Simulation summary

TiSiC2 (P63mc); DFT (PBE); lattice parameter a 3.237 Å; c 10.42 Å; density 3.511 g/cm³; mean NN distance 1.925 Å; smallest interatomic separation 1.886 Å
SrInAs (P3m1), Na substituting for Sr, 25% Na; DFT (PBEsol); lattice parameter a 4.261 Å; c 5.395 Å; mean dopant–neighbour distance over the 3 closest atoms 3.035 Å; ΔV_atom/V_atom -2.719 %
Ba2 O6 Ti1 Zr1 (Fm-3m); DFT-LDA; lattice parameter a 8.104 Å; density 6.362 g/cm³; mean NN distance 2.158 Å; mean Ba–neighbor distance (12 nearest neighbors) 2.866 Å
Bi1 Sb1 Sr1 (P4/nmm); r2SCAN meta-GGA; lattice parameter a 4.754 Å; c 9.668 Å; density 6.360 g/cm³; mean NN distance 2.994 Å; nearest-neighbor distance averaged over Bi atoms 2.857 Å
Nb1 S2, 2D slab; DFT (PBEsol); lattice parameter a 3.301 Å; mean NN distance 2.462 Å; separation of the outermost nuclei along the surface normal 3.119 Å; mean Nb–neighbor distance (6 nearest neighbors) 2.462 Å
rucklidgeite (PbBi2Te4); r2SCAN+rVV10; lattice parameter a 4.442 Å; c 42.73 Å; density 7.747 g/cm³; mean NN distance 3.131 Å; average interlayer spacing 14.24 Å; vs expt.: a = 4.441 Å (trigonal), density = 7.92 g/cm³ (trigonal)
Se1 Te7 W4 (P3m1), tungsten-site niobium (site 2 of 4), 1/12 substitution; rVV10; lattice parameter a 3.577 Å; c 28.15 Å; mean dopant–neighbour distance over the 6 closest atoms 2.804 Å; ΔV_atom/V_atom 0.308 %
O6 Si2 Ti1 (C222), titanium-site tantalum, 1/4 substitution; DFT (PBEsol); lattice parameter a 5.049 Å; b-axis length 9.546 Å; c 5.905 Å; mean dopant–neighbour distance over the 4 closest atoms 1.897 Å; ΔV_atom/V_atom 0.800 %
Bi2 Cl8 Hg3 S2 (C2/m), bismuth-site lead, doped with 25% lead; r2SCAN+D3(BJ); lattice parameter a 13.02 Å; b-axis length 7.420 Å; c 9.294 Å; mean dopant–neighbour distance over the 7 closest atoms 2.833 Å; ΔV_atom/V_atom -0.266 %
alpha-SnO (P4/nmm), In substituting for Sn, 12.5% In; r2SCAN+D3(BJ); lattice parameter a 3.769 Å; c 4.709 Å; mean dopant–neighbour distance over the 4 closest atoms 2.308 Å; ΔV_atom/V_atom -2.957 %
Ni1 S1 Se1 (P21/c); DFT (PBEsol); lattice parameter a 5.736 Å; b-axis length 5.660 Å; c 5.714 Å; density 6.077 g/cm³; mean NN distance 2.285 Å; β (conventional cell) 90.34 deg
GeSb2Se2Te2 (R-3m); r2SCAN meta-GGA; lattice parameter a 4.153 Å; c 38.36 Å
Al1 Si2 Y2 (Immm); DFT (PBE); lattice parameter a 4.080 Å; b-axis length 5.732 Å; c 8.737 Å; density 4.242 g/cm³; mean NN distance 2.693 Å; smallest interatomic separation 2.416 Å; vs expt.: a = 4.05, b = 5.748, c = 8.663 Å (diffraction, on the paper's own axes)
MgSn5O6 (Pmm2); r2SCAN+rVV10; lattice parameter a 3.778 Å; b-axis length 11.41 Å; c 4.766 Å; density 5.771 g/cm³; mean NN distance 2.128 Å; mean Sn–neighbor distance (4 nearest neighbors) 2.206 Å
In2BPAs2 (I-4m2); DFT (PBE); lattice parameter a 3.918 Å; c 17.71 Å; density 5.145 g/cm³; mean NN distance 2.386 Å; mean In–neighbor distance (4 nearest neighbors) 2.570 Å
N3 Nb2 Ta1 (Amm2), tantalum-site tungsten, doped with 20% tungsten; DFT (PBE); lattice parameter a 2.882 Å; b-axis length 2.953 Å; c 15.35 Å; mean dopant–neighbour distance over the 6 closest atoms 2.206 Å; ΔV_atom/V_atom -0.483 %